Simulation summary

V4Ni2P3, thin film exposing the (010) face, about 10 Å thick ({10-10} on the underlying hexagonal axes), with W for the outermost V
functional: HSE
work function: 4.24 eV

CoNiCu in P4mm, (110) surface, 6.9 Å film
functional: GGA-PBEsol
net magnetic moment: 0.79 μB per atom

Y3Ge2(100) slab in P4/mbm, 7.5 Å film
functional: GGA-PBEsol
surface energy: 1.41 J/m²

Mn2Co8AlIn5 in P2/m
functional: r²SCAN
mean distance from In to its 8 nearest neighbours: 2.627 Å
mean distance from Al to its 8 nearest neighbours: 2.570 Å

Na3N in Pm-3m
functional: r²SCAN
volume: 26.2 Å³ per atom
expt.: volume = 26.37 Å³/atom (293 K, diffraction)

V3C in Pmmn
functional: r²SCAN
lattice constant a: 4.184 Å
lattice constant b: 7.871 Å
lattice constant c: 2.797 Å
density: 5.942 g/cm³
mean distance to the nearest neighbour: 1.992 Å
shortest distance between two atoms: 1.957 Å

AgInZrTe3(010) slab in P21/m, 10.2 Å film
functional: mBEEF
remark: doubtful: it includes the strain energy of another functional's geometry
surface energy: 0.28 J/m²

Rh2Pt3 in I4/mmm, (110) surface, 5.8 Å film
functional: GGA-PBEsol
work function: 5.52 eV